{"compound": "LaTaO4", "space_group": "P2/c", "method": "r2SCAN0", "magnetic moment [Bohr magnetons per atom]": 0.0}
{"compound": "SrNiO3", "space_group": "P6_3cm", "method": "r2SCAN+U", "G [GPa]": 52, "Young's modulus E [GPa]": 131}
{"compound": "Nb2WO8", "space_group": "Pmn2_1", "method": "r2SCAN meta-GGA", "enthalpy of formation [eV per atom]": -2.7}
{"compound": "PtRhSbTe3", "space_group": "P2_1", "system": "(0 0 1) surface plane", "method": "r2SCAN+rVV10", "surface energy σ [J/m²]": 0.6}
{"compound": "monoclinic RhBi2", "method": "r2SCAN+rVV10", "average volume per atom [Å^3/atom]": 24, "expt.": "volume = 24.14 Å³/atom (diffraction)"}
{"compound": "KY2PS2", "space_group": "P-3m1", "system": "neutral V_S defect", "method": "r2SCAN meta-GGA", "vacancy-induced change in total magnetic moment [μ_B]": 1.05}
{"compound": "CaMgTeSe", "space_group": "P63mc", "method": "r2SCAN+rVV10", "enthalpy of formation [eV per atom]": -1.6}
{"compound": "Ba3Sr6Mg6Cu6As4P8", "space_group": "C2/m", "system": "(001) surface", "method": "r2SCAN meta-GGA", "surface energy σ [J/m²]": 0.7}
{"compound": "OI-HfO2", "method": "r2SCAN meta-GGA", "theoretical density [g/cm³]": 10.55, "energy relative to competing phases [meV per atom]": 15, "E_coh per atom [eV per atom]": 7.80, "expt.": "HfO2 (phase not stated): density = 10.1 g/cm³, cohesive energy = 7.815 eV per atom (heats of formation)"}
{"compound": "CsHf10RhZn3Bi4", "space_group": "P4mm", "method": "r2SCAN+rVV10", "area-weighted mean surface energy from the Wulff construction [J/m²]": 0.66, "dominant facet family's share of the equilibrium crystal shape (ECS) area [%]": 61, "flatness of the crystal's equilibrium form": 3.28, "elongation ratio of the Wulff shape": 1, "Wadell sphericity of the Wulff polyhedron": 0.72, "formation energy of a 5-nanometer particle [eV per atom]": -0.148}
{"compound": "MgZn2O3", "space_group": "Cmc2_1", "method": "the study of doping limits (r2SCAN, against HSE06's band edges)", "lowest Fermi level attainable by p-type doping, referenced to the VBM [eV]": 0.07, "n-type doping limit (E_CBM − E_F) [eV]": -1.36}
{"compound": "TiIrGa5", "space_group": "P4/mmm", "system": "(1 0 0) surface plane", "method": "r2SCAN meta-GGA", "surface energy σ [J/m²]": 0.9}
{"compound": "KLiCuPO4", "space_group": "P3_2", "method": "an optimally tuned hybrid (PBE-based)", "tuned fraction of short-range exact exchange [%]": 37.2, "spread of the Wannier function used for tuning [Å²]": 2.01}
{"compound": "Ba2AgScO4", "space_group": "P4/mmm", "method": "r2SCAN meta-GGA", "magnetic moment [Bohr magnetons per atom]": 0.0}
{"compound": "fergusonite LaNbO4", "space_group": "C2/c", "method": "HSE06 hybrid DFT", "calculated smallest direct band-gap energy E_g,dir [eV]": 5.44, "calculated band-gap energy (incl. SOC) [eV]": 5.37, "expt.": "band gap = 4.35 eV (monoclinic fergusonite, powder, UV-vis diffuse reflectance)"}
{"compound": "La2GaAlO6", "space_group": "C2/m", "method": "r2SCAN meta-GGA", "average volume per atom [Å^3/atom]": 11}